| compound | space group | case | functional | calculated E$_g$ (direct) [eV] | observed |
|---|---|---|---|---|---|
| LN (LiNbO$_3$) | - | film, in (10$\bar{1}$1) orientation,, approximately 9 Å thick, with S on the outermost O sites | optB88-vdW | 2.443 | - |
| monoclinic InTaS$_2$Se$_2$ | #6 | freestanding sheet, 1-layer | DFT-HSE06 | 0.853 | - |
| Cs2SiF6 | Fm-3m | (110) surface, 9.4 Å film | HSE06@PBE | 8.543 | - |
| rock-salt magnesia | - | (001) surface, 4.2 Å slab | DFT-HSE06 | 4.742 | bulk MgO (NaCl type, Fm-3m): band gap 8.0 eV |
| strontium fluoride (SrF$_2$) | - | film, in (110) orientation,, approximately 8 Å thick, with Ba on the outermost Sr sites | HSE06@PBE | 7.296 | - |
| hexagonal boron phosphide (BP) | #194 | freestanding sheet, layer count 3 | DFT-r2SCAN | 0.431 | BP (F-43m): smallest direct gap 4.25 eV (film, photo- and electroreflectance) |
| hexagonal ZrSiC$_2$ | #186 | - | HSE06@PBE | 1.413 | - |
| mercuric selenide (HgSe) | - | film, in (110) orientation,, approximately 9 Å thick | DFT-HSE06 | 1.278 | - |